Simulation summary

Calculations on Sr2ScNbO6 (P4/mmm) with PBEsol yield a theoretical band gap of 0.83 eV.
With PBEsol, we obtain for BiNa3Se3 (P213) a theoretical band gap of 1.79 eV.
Calculations on Ga5InP6 (Cm) with HSE06@PBE yield a theoretical band gap of 1.98 eV.
Calculations on AlZnMn2 (P4/mmm) ([001] axis strained by +1.6%, remaining dimensions unchanged) with PBEsol yield a theoretical band gap of 0.00 eV.
With PBE, we obtain for Mn2Cd3Te5 (R-3m) (ferromagnetic (10-10) planes stacked antiferromagnetically) a theoretical band gap of 0.00 eV.
With HSEsol, we obtain for AlCuO2 (R3m) a theoretical band gap of 0.00 eV.
With PBE, we obtain for ordered Sn0.5Si0.5O2 (Cmmm) (with the lattice vectors of GeSiO4) a theoretical band gap of 3.55 eV.
Calculations on Pb2ZrTiO6 (I4mm) (-0.75% biaxial strain in the (001) plane) with GLLB-SC yield a theoretical band gap of 3.96 eV.
With HSE06, we obtain for Ta3SbS10 (P4mm) a theoretical band gap of 0.00 eV.
Calculations on SnCoSb2 (R3m) with LDA yield a theoretical band gap of 0.00 eV.
Calculations on AsI3 (R-3) (uniaxially strained by +1.6% along [1-100]) with HSE06@PBE yield a theoretical band gap of 2.83 eV. As measured, unstrained AsI3 (R-3) has a band gap of 2.31 eV (90 K, indirect, optical absorption).
Calculations on CSi3 (R3m) (+1.2% equibiaxial strain in (0001)) with PBEsol yield a theoretical band gap of 0.00 eV.
Calculations on ordered ZrGa1.5Al1.5 (I-4m2) (+1.6% (001) biaxial strain, out-of-plane dimension fixed) with r2SCAN yield a theoretical band gap of 0.00 eV.
Calculations on Y2TiLaO6 (P3m1) (with the lattice vectors of LaLuY2O6) with PBE yield a theoretical band gap of 0.00 eV.
Calculations on ZnCoCs6Cl10 (I-42m) (uniaxially strained by -1.6% along [110]) with revPBE yield a theoretical band gap of 1.16 eV.
Calculations on ordered Ge2.5Si0.5N4 (R-3m) with HSE06@PBE yield a theoretical band gap of 3.26 eV.
With PBEsol, we obtain for ordered Hf0.5Ti0.5GeO4 (I-4) (with the lattice vectors of HfZrGe2O8) a theoretical band gap of 2.54 eV.
Calculations on BiCuPCl (Pmn21) with HSE06 yield a theoretical band gap of 0.95 eV.
Calculations on B3 BeSe with HSE06@PBE yield a theoretical band gap of 3.44 eV. Experiment gives it a band gap of 4.2 eV.
With HSE06@PBE, we obtain for ordered Cd0.5Zn0.5S0.5Se0.5 (P3m1) a theoretical band gap of 2.01 eV. When Cd0.5Zn0.5S0.5Se0.5 (wurtzite, P63mc) is measured, the band gap is 2.43 eV (film, 300 K, optical transmission).
With vdW-DF-cx, we obtain for ordered Sc0.5Al0.5N (C2/m) (-0.8% equibiaxial strain in (010)) a theoretical band gap of 0.71 eV.
With rev-vdW-DF2, we obtain for SnPSe3 (C2/m) (on the lattice of SnPS3) a theoretical band gap of 0.00 eV. Experiment gives unstrained SnPSe3 (Pc) a band gap of 2.0 eV (77 K).
Calculations on HgCdPBr (Pmm2) (uniaxially strained by +0.5% along [010]) with HSE06@PBE yield a theoretical band gap of 1.66 eV.
Calculations on SiO2 (I4/mcm) with rev-vdW-DF2 yield a theoretical band gap of 4.72 eV. Measurements on SiO2 (phase not stated) find a band gap of 9.0 eV (300 K).